First-principles data

At the EAM (force field) level, TaPd6Al (P4/mmm) shows a lowest optical phonon frequency at Γ (imaginary shown as negative) of 84.85 cm⁻¹. According to GGA-PBEsol, Al$_3$Sc$_2$In$_2$N$_7$ (No. 139) (-0.75% (001) biaxial strain) has an electron effective mass of 0.26 mₑ. According to HSE06, RbTlIn$_2$Cl$_4$ (No. 10) (remark: doubtful) has an electron effective mass of 0.38 mₑ. According to HSE06, AgCd2AlSe4 (Cm) (+1.5% uniaxial strain along [100]) has an average volume per atom of 27.1 Å³ per atom. At the HSE06 level, TaHg3 (P-6m2) shows an elastic stiffness c13 of 71.30 GPa, an elastic stiffness c33 of 152.4 GPa, an elastic stiffness c44 of 38.28 GPa, a polycrystalline Poisson's ratio ν (Hill average) of 0.334, an isotropic aggregate V$_P$ of 3.099 km/s and a speed of sound (shear waves, polycrystal) of 1.549 km/s. According to MS-B86bl, 3R-tantalum(IV) selenide (No. 160) (pressurized to 6 GPa) has a computed E$_g$ of 0.00 eV. When TaSe2 (R3m) at ambient pressure is measured, the band gap is 0 eV (a metal, no gap). According to LDA, cubic titanium disulphide (No. 227) (+2% biaxial strain parallel to (110), zero out-of-plane strain) has a strain energy per atom of 6.228 meV/atom and an avg. in-plane stress (+ = tension) of 2.657 GPa. According to r²SCAN, RaTiSeO6 (P312) (at 6 GPa) has a lattice parameter a of 5.030 Å, a c-axis lattice parameter of 5.738 Å, a ρ$_{calc}$ of 5.928 g cm⁻³, a mean distance to the closest neighbouring atom of 1.913 Å and a mean bond length between the Ti site and its 6 nearest neighbours of 1.948 Å. At the SCAN level, CaMg$_3$La$_2$Ir$_4$ (No. 21) (remark: doubtful: it includes the strain energy of another functional's geometry) shows an enthalpy of formation of -0.51 eV atom⁻¹. At the LDA level, FeTi2Ga2 (P4/mbm) (+3% biaxial strain in the (001) plane) shows a magnetic moment of 0.18 μB per atom. According to MACE-MPA-0 (machine-learned potential), BAl$_4$N$_2$P$_3$ (No. 119) has an elastic stiffness c44 of 76.73 GPa, a polycrystalline Poisson's ratio ν (Hill average) of 0.298, an empirical Vickers hardness estimate of 8.378 GPa, an isotropic aggregate V$_P$ of 8.298 km/s, a speed of sound (shear waves, polycrystal) of 4.452 km/s and a θ$_D$^el of 611.0 K. According to GGA-PBEsol, Sc$_2$MnCuC (No. 123) (remark: not the ground state) has an enthalpy of formation of -0.28 eV atom⁻¹. According to optB88-vdW, Mn$_2$Fe$_5$In (No. 139) has a density of states within about 0.2 eV of the Fermi energy of 1.304 states/eV per atom, a spin polarization near the Fermi level of 16.17 % and a maximum site-projected spin moment of 2.472 Bohr magnetons. At the GGA-PBEsol level, MnP-type ZrTe (Pnma) (at 3 GPa) shows a computed E$_g$ of 0.00 eV. At the OFR2 level, Ti$_4$N$_3$SO (No. 8) shows a density of states within about 0.2 eV of the Fermi energy of 0.403 states/eV per atom. According to PBE0, w-indium mononitride (strained +1.5% in shear between [11$\bar{2}$0] and [1$\bar{1}$00]) has a computed smallest direct gap of 1.341 eV, a strain energy per atom of 0.687 meV/atom and a shearing stress (τ) of 0.931 GPa. Experimentally, unstrained InN (P63mc) has a band gap of 0.7 eV (photoluminescence).